Simulation summary

| Formula | Space group | expt. | Method | Result |
|---|---|---|---|---|
| Magnéli phase V5O9 | - | a = 5.47 Å (four-circle X-ray diffraction, on the paper's own axes) | revPBE | lattice constant a 5.546 Å; lattice parameter b 7.100 Å; c-axis lattice parameter 8.458 Å; lattice angle α 69.29 °; β 75.25 °; unit-cell parameter γ 70.62 ° |
| PrH2 | Fm-3m | a = 5.515 Å (face-centred cubic) | BLYP | lattice constant a 5.629 Å |
| Ni2NbAl | Fm-3m | a = 5.97 Å | DFT-PBE | lattice constant a 5.994 Å |
| skutterudite iridium triantimonide | - | a = 9.253 Å (skutterudite, 298 K) | AM05 | lattice constant a 9.268 Å |
| fluorite cadmium fluoride | Fm-3m, No. 225 | a = 5.388 Å (cubic) | DFT-HSE06 | lattice constant a 5.416 Å |
| Tb4GaSbS9 | Aea2, No. 41 | a = 13.53, b = 13.85, c = 14.05 Å (293 K, diffraction, on the paper's own axes) | r2SCAN+D3 | lattice constant a 13.469 Å; lattice parameter b 13.807 Å; c-axis lattice parameter 14.031 Å |
| silicon pyrophosphate | Pa-3, No. 205 | a = 7.48 Å (K6_1 type) | DFT-r2SCAN | lattice constant a 7.660 Å |
| NaBa2Cu3S5 | C2/m, No. 12 | - | r2SCAN0 | lattice constant a 16.565 Å; lattice parameter b 5.536 Å; c-axis lattice parameter 10.388 Å; β 98.49 ° |